DFT results

AlCr4Mo (F-43m, no. 216); PET-OMAD-S (machine-learned potential); volume: 12.5 Å³ per atom
YRhH6 (R-3m); r²SCAN; volume: 8.2 Å³ per atom
CdMg2S2Te (Cmc21, no. 36), +4.5% biaxial strain in the (001) plane; GGA-PBEsol; volume: 27.2 Å³ per atom
MnMoV6 (Cmmm, no. 65); r²SCAN; volume: 13.1 Å³ per atom
In5Y3 (Cmmm, no. 65); r2SCAN+SOC; volume: 25.6 Å³ per atom
Mn5Si2Al (I4/mmm, no. 139); rVV10; volume: 11.5 Å³ per atom
Ga2NiHf6 (P-62m, no. 189), -1.5% uniaxial strain along [0001]; SOGGA; volume: 18.4 Å³ per atom
ordered Pb2MgSe2.5Te0.5 (P-3m1, no. 164), -1.2% biaxial strain in the (11-20) plane; PET-OMAD-S (machine-learned potential); volume: 26.2 Å³ per atom
Ni5U (F-43m, no. 216), +1% biaxial strain in the (001) plane; r2SCAN+SOC; volume: 12.6 Å³ per atom
Kr (Fm-3m, no. 225); LDA; volume: 37.8 Å³ per atom
C12H12N2Te2 (P-1, no. 2); PET-OMAD-S+D3(BJ) (machine-learned potential); volume: 10.6 Å³ per atom; vs measured: volume = 11.63 Å³/atom (93 K, diffraction)
PdCs2Se2 (Immm, no. 71); PET-OMAD-S (machine-learned potential); volume: 31.1 Å³ per atom